Calculated properties

With GGA-PBE, we obtain for the $\mathrm{V_{O}}$[0] defect (next to 1 P) in high-temperature tetragonal niobium oxyphosphate (28-atom simulation cell, with respect to the elemental phases) a defect formation energy of 4.41 eV. Calculations on Ge3Si3N8 (R3) with HSE06@PBE yield a calculated largest eigenvalue gap in the neighborhood of the Fermi level of 4.606 eV and a calculated E$_{LUMO}$ − E$_{HOMO}$ of 4.606 eV. With MACE-MPA-0 (machine-learned potential), we obtain for KTlO (C2/m) an atomic volume of 24.4 Å³/atom. Experimentally, it has a volume of 23.41 Å³/atom (diffraction). Calculations on the (10$\bar{1}$0) HgZnSe$_2$ surface (P6$_3$mc) (film 7.2 angstroms in thickness) with GGA-PBEsol yield a mean NN distance of 2.448 Å, a film thickness measured between the outermost atomic centers of 6.185 Å and a shortest interatomic contact of 2.393 Å. Calculations on the $\mathrm{Sn_{Zr}}$ defect in Hf$_2$Zr$_2$CN$_3$ (R$\bar{3}$m) (1 of 8 replaced) with PET-OMat-S (machine-learned potential) yield an energy of substitution of 6.06 eV. Calculations on TaAlB$_4$ (Pmmm) with GGA-PBEsol yield a density of states within about 0.4 eV of the Fermi energy of 0.195 states/eV per atom. Calculations on MgCdTe$_2$ (R3m) with GGA-PBEsol yield a length of lattice vector a of 4.576 Å and a c-axis length of 22.34 Å. Calculations on the (111) vacancy-ordered double perovskite cesium zirconium iodide surface (film 20.0 angstroms in thickness) with WC yield a CBM depth below vacuum of 3.79 eV.